Computed values

GeO4Si in I-4
functional: PBE
calculated band gap: 4.61 eV

gamma-N4Si3 in Fd-3m
functional: WC
calculated band gap: 3.20 eV
measured: band gap = 4.8 eV (c (cubic))

AgAs2CaCo in I-4m2, (001) plane strained biaxially by -1.5%, remaining dimensions unchanged
functional: optB88-vdW
density of states within about 0.4 eV of the Fermi level: 0.707 states/eV per atom
largest spin moment on one atom: 1.095 μB

CdZnSnO4 in Pmma, -1.6% biaxial strain in the (001) plane
functional: PBE
remark: doubtful
hole mass (harmonic mean over directions): 3.008 m_e

AlGa2InO6 in R3
functional: r2SCAN
remark: doubtful: it includes the strain energy of another functional's geometry
formation energy: -2.32 eV/atom

CdZnGeO4 in Pmc21
functional: HSE06@PBE
calculated smallest direct gap: 2.640 eV

AuHf2 in I4/mmm, -2.25% strain applied along the [100] axis
functional: PBEsol
density of states within about 0.2 eV of the Fermi level: 0.356 states/eV per atom
mean Fermi velocity: 5.153 10⁵ m/s
energy relative to the unstrained cell: 4.479 meV/atom
uniaxial stress, positive in tension: -3.399 GPa

LiNbO3 in Amm2
functional: PBE0@PBE
calculated band gap: 5.00 eV
measured: LiNbO3 (R3c): optical gap = 3.91 eV (UV absorption edge at an absorption coefficient of 20 cm-1)